Simulation summary

Task: estimate the MACE-MPA-0 (machine-learned potential) result for cubic CsHgCl3 (ε_[110] = +0.75%, uniaxial) (remark: without LO-TO splitting).
Answer: highest Γ-point phonon frequency 190 cm⁻¹

Task: estimate the SevenNet-0 (machine-learned potential) result for Mg2ScNbO6 (Pmm2) (remark: without LO-TO splitting).
Answer: highest Γ-point phonon frequency 857 cm⁻¹

Task: estimate the SevenNet-0 (machine-learned potential) result for TaNbW2 (P2/m) (remark: without LO-TO splitting).
Answer: highest Γ-point phonon frequency 197 cm⁻¹

Q: What does MACE-MPA-0 (machine-learned potential) give for ordered Cs0.5Na0.5Cd4Sb3 (Pmmm, No. 47) (remark: without LO-TO splitting)?
A: The highest Γ-point phonon frequency is 133 cm⁻¹.

Task: estimate the Stillinger-Weber (force field) result for a freestanding sheet of MoSe2 (molybdenum diselenide) (biaxial in-plane strain ε = +2%) (remark: without LO-TO splitting).
Answer: highest Γ-point phonon frequency 404 cm⁻¹

Task: estimate the SevenNet-0 (machine-learned potential) result for MnTi2S2Se2 (C2/m, No. 12) (remark: without LO-TO splitting).
Answer: highest Γ-point phonon frequency 281 cm⁻¹

Q: What does LDA give for Mg3SSe2 (Imm2, No. 44) (remark: doubtful; without LO-TO splitting)?
A: The highest Γ-point phonon frequency is 342 cm⁻¹.

Q: What does MACE-MPA-0+D3(BJ) (machine-learned potential) give for Sb2WO6 (Aea2, No. 41) (remark: doubtful: it relaxed to a cell whose proportions differ from the given one's by over 8%; without LO-TO splitting)?
A: The highest Γ-point phonon frequency is 975 cm⁻¹.
Experiment gives Sb2WO6 (P-1) a highest zone-centre phonon of 884 cm⁻¹ (nanostructure, 295 K, Raman).

Task: estimate the GGA-PBEsol result for Sr2SiMnO6 (P-3m1) (remark: not the ground state; without LO-TO splitting).
Answer: highest Γ-point phonon frequency 772 cm⁻¹

Task: estimate the GGA-PBEsol result for Ba3SnTi2O9 (Cmmm, No. 65) (remark: without LO-TO splitting).
Answer: highest Γ-point phonon frequency 722 cm⁻¹

Task: estimate the RPBE result for B2 nickel monoaluminide (Pm-3m, No. 221) (remark: without LO-TO splitting).
Answer: highest Γ-point phonon frequency 283 cm⁻¹

Q: What does GGA-PBE give for ordered Cd0.5Hg0.5Se (P3m1, No. 156) (remark: without LO-TO splitting)?
A: The highest Γ-point phonon frequency is 169 cm⁻¹.

Task: estimate the PET-OMAD-S (machine-learned potential) result for TlSe-type thallium indium disulfide (sheared by +3% between the [001] and [100] axes) (remark: without LO-TO splitting).
Answer: highest Γ-point phonon frequency 329 cm⁻¹

Task: estimate the PET-OMat-S (machine-learned potential) result for CuInSe2 (P-4m2) (-1% biaxial strain in the (001) plane) (remark: without LO-TO splitting).
Answer: highest Γ-point phonon frequency 201 cm⁻¹
Experiment gives unstrained CuInSe2 (I-42d) a highest zone-centre phonon of 212 cm⁻¹ (unpolarised far-infrared reflectivity).

Task: estimate the GGA-PBEsol result for rock-salt PbTe (Fm-3m) (+1% biaxial strain in the (001) plane) (remark: without LO-TO splitting).
Answer: highest Γ-point phonon frequency 46 cm⁻¹
In the lab, unstrained PbTe (Fm-3m) shows a highest zone-centre phonon of 31.7 cm⁻¹ (a transverse optical mode, at 300 K).

Task: estimate the PET-OMat-S (machine-learned potential) result for A7 antimony (sheared by +4.5% between the [0001] and [1-100] axes) (remark: without LO-TO splitting).
Answer: highest Γ-point phonon frequency 149 cm⁻¹
Experiment gives unstrained Sb (R-3m) a highest zone-centre phonon of 155.8 cm⁻¹ (single crystal, 7 K, femtosecond pump-probe reflectivity).